DFT results

In the lab, In2O3 (R-3c) shows a volume of 12.61 Å³/atom (diffraction). With PET-OMAD-S+D3(BJ) (machine-learned potential), we obtain for corundum-type In₂O₃ an atomic volume of 13 Å3/atom.
With SG4, we obtain for NbZr5C6 in P-3m1 an atomic volume of 12 Å3/atom.
With r²SCAN+D4+SOC, we obtain for BIn₄Sb₅ in Imm2, orthorhombic an atomic volume of 31 Å3/atom.
Calculations on AlB₂GaP₄ in Pm, monoclinic with DFT (LDA) yield an atomic volume of 15 Å3/atom.
With DFT-r2SCAN, we obtain for BiGaO₆Te in P312, trigonal an atomic volume of 13 Å3/atom.
With SevenNet-l3i5 (machine-learned potential), we obtain for C₃HfMo₂ in P3̄m1, trigonal an atomic volume of 11 Å3/atom.
Calculations on N₆Nb₅Zr in P6̄m2, hexagonal with r²SCAN+SOC yield an atomic volume of 11 Å3/atom.
As measured, CsI3V (P63/mmc) has a volume of 38.72 Å³/atom (diffraction). With DFT-HSE06, we obtain for CsI₃V in P6₃/mmc, hexagonal (remark: not the ground state) an atomic volume of 42 Å3/atom.
Calculations on AlBa₂O₆Ta in P4/mmm, tetragonal with SevenNet-0 (machine-learned potential) yield an atomic volume of 13 Å3/atom.
With MACE-MPA-0+D3(BJ) (machine-learned potential), we obtain for SSeZn₂ in P3m1, trigonal an atomic volume of 21 Å3/atom.
Calculations on GaIrMgRu in F4̄3m, cubic with DFT-HSE06 yield an atomic volume of 14 Å3/atom.
With N12, we obtain for Pb₂SeTe in R3̄m, rhombohedral an atomic volume of 31 Å3/atom.
With DFT-r2SCAN, we obtain for Sc₂Si₃ in Fdd2, orthorhombic an atomic volume of 17 Å3/atom.
Calculations on CLaSi₂V₂ in P4/mmm, tetragonal with DFT (LDA) yield an atomic volume of 15 Å3/atom.
With DFT (LDA), we obtain for Sn2TeS6 in P-31m an atomic volume of 22 Å3/atom.
With DFT-r2SCAN, we obtain for Ag₂Br₆Ru in Fm3̄m, cubic (remark: not the ground state) an atomic volume of 27 Å3/atom.
Calculations on La₂PSe in P4/mmm, tetragonal with DFT-r2SCAN yield an atomic volume of 28 Å3/atom.
With DFT-PBEsol, we obtain for Co₂Ru₃Ta in P6̄m2, hexagonal an atomic volume of 13 Å3/atom.
In the lab, unstrained RbYS2 (R-3m) shows a volume of 26.95 Å³/atom (302 K, diffraction). With DFT (LDA), we obtain for RbYS2 in P63/mmc (+2.25% biaxial strain in the (10-10) plane) an atomic volume of 26 Å3/atom.
Calculations on CdCu₂S₂Se₂Ti in Fmm2, orthorhombic with DFT-HSE06 yield an atomic volume of 22 Å3/atom.
With optB86b-vdW, we obtain for 3R-MoSe₂ in R3m, rhombohedral (+0.5% [11̄00] uniaxial strain) an atomic volume of 21 Å3/atom.
With DFT (LDA), we obtain for YNi2GeAs in I4mm an atomic volume of 15 Å3/atom.
Calculations on CdGe3I8 in R-3m with r²SCAN+rVV10 yield an atomic volume of 36 Å3/atom.
With HISS, we obtain for Lu₂P₃Zr in I4/mmm, tetragonal an atomic volume of 20 Å3/atom.
Calculations on Co₄FeNi₃ in Im3̄m, cubic with DFT-PBEsol yield an atomic volume of 11 Å3/atom.
Calculations on Ga4P3As in P3m1 (-0.5% biaxial strain in the (11-20) plane) with PBEsol+D3(BJ) yield an atomic volume of 21 Å3/atom.
With DFT (LDA), we obtain for BeC₂ in P4₂/mnm, tetragonal an atomic volume of 9 Å3/atom.
Calculations on Ag₂PtSc in P4/mmm, tetragonal (P = 10 GPa) with DFT-r2SCAN yield an atomic volume of 16 Å3/atom.
Calculations on C₃GeSi₂ in Cm, monoclinic with PET-OMat-S (machine-learned potential) yield an atomic volume of 11 Å3/atom.
Calculations on Hf₃SSe in Cmcm, orthorhombic with PET-OMat-S (machine-learned potential) yield an atomic volume of 22 Å3/atom.
With DFT-HSE06, we obtain for Pt₃Ta₅ in Cmmm, orthorhombic an atomic volume of 17 Å3/atom.
With DFT-r2SCAN, we obtain for Ge₂LaNi₂Zr in P3̄m1, trigonal an atomic volume of 18 Å3/atom.